Calculated properties

Al$_{3}$Cu$_{12}$Ti (#42), -0.5% uniaxial strain along [100] by PET-OMAD-S (machine-learned potential) -> V/N 12.0 Å^3/atom
MoNiRu$_{8}$Ta$_{2}$ (#156) by r²SCAN -> V/N 14.6 Å^3/atom
FeIn$_{4}$ (#229) by r²SCAN -> V/N 22.5 Å^3/atom
MnPd$_{4}$Pt (#12) by PBEsol -> V/N 14.5 Å^3/atom
Pb$_{3}$STe$_{2}$ (#71), +3% biaxial strain in the (010) plane by PBEsol -> V/N 32.5 Å^3/atom
C$_{7}$H$_{8}$N$_{4}$Te (#4) by rVV10 -> V/N 11.0 Å^3/atom
LuPtC2 (P4/nmm) by r2SCAN+rVV10 -> V/N 12.8 Å^3/atom
B$_{2}$CuLa$_{2}$N$_{2}$Rh (#115) by PBEsol -> V/N 13.4 Å^3/atom
AgSe (#87), -2.4% uniaxial strain along [001] by PBEsol -> V/N 23.7 Å^3/atom
C$_{3}$Ge$_{4}$Si$_{6}$Sn (#8) by PBEsol -> V/N 16.1 Å^3/atom
fluorite-type PtAl2 (Fm-3m), -1% uniaxial strain along [111] by HSE06 -> V/N 17.1 Å^3/atom; vs lab value: unstrained PtAl2 (Fm-3m): volume = 17.20 Å³/atom (diffraction)
Cs2CdS2 (Ibam) by HSE06 -> V/N 35.5 Å^3/atom
Gd$_{2}$MoO$_{6}$ (#121) by PET-OMat-S (machine-learned potential) -> V/N 15.0 Å^3/atom
AsGa$_{4}$NP$_{2}$ (#156), P3m1 order with 20% unlike pairs by PBEsol -> V/N 18.5 Å^3/atom
Cr$_{3}$S$_{8}$Ta (#166), spins parallel by PBEsol -> V/N 17.5 Å^3/atom
Fe$_{5}$Ge (#164), +1% biaxial strain in the (11-20) plane by PET-OMat-S (machine-learned potential) -> V/N 11.9 Å^3/atom